Calculations on antiperovskite Ca3SnO ((001) in-plane biaxial strain of +0.75%) with optB86b-vdW yield a strain energy per atom of 0.843 meV per atom and a mean biaxial stress (tension positive) of 0.941 GPa.

Calculations on tantalum oxide (Ta2O5) (Cmmm) (relaxed from Cmmm) with DFT-PBEsol yield an average volume per atom of 13.8 Å^3/atom. Experimentally, Ta2O5 (Pmmm) has a volume of 12.73 Å³/atom (diffraction).

With PET-OMat-S (machine-learned potential), we obtain for InBP2 (R3m) ((10-10) in-plane biaxial strain of -1.5%) an average volume per atom of 18.0 Å^3/atom.

With DFT-PBE, we obtain for YCd4PO4 (P4/mmm) ((001) in-plane biaxial strain of +0.8%) a strain energy per atom of 1.321 meV per atom and a mean biaxial stress (tension positive) of 1.546 GPa.

With DFT-PBE, we obtain for an isolated sheet of gold iodide (AuI) a calculated band gap of 2.15 eV.

Calculations on lithium bismuth oxide (LiBiO3) (R-3c) with MACE-MPA-0+D3(BJ) (machine-learned potential) (remark: without LO-TO splitting) yield a highest phonon wavenumber at q = 0 (without LO–TO splitting) of 654 1/cm.

Calculations on TiW4 (C2/m) with EAM (force field) yield a frequency of the lowest Γ-point optical mode (negative values denote imaginary frequencies) of 109.6 1/cm.

With DFT-PBEsol, we obtain for intermetallic LiRuGa2 (Fm-3m) an E_f of -0.35 eV atom⁻¹.

Calculations on cadmium manganese selenide (CdMnSe2) (Cm) (uniaxial strain ε = +2.25% along [001]) with DFT-r2SCAN (remark: doubtful) yield a m_h* (harmonic average over directions) of 0.444 mₑ.

Calculations on tetragonal BaTiO3 (P4mm) (+1% biaxial strain in the (110) plane) with MACE-MPA-0+D3(BJ) (machine-learned potential) yield a strain energy per atom of 2.188 meV per atom and a mean biaxial stress (tension positive) of 2.619 GPa.

Calculations on Pt2Pd2GeSi3 (Pm) (uniaxial strain ε = +1.5% along [001]) with DFT-PBEsol yield an average volume per atom of 15.1 Å^3/atom.

Calculations on Si3C2Ge (I-4m2) with DFT-PBEsol yield a near-Fermi-level density of states (DOS, window half-width ≈ 0.2 eV) of 0.196 states/eV per atom.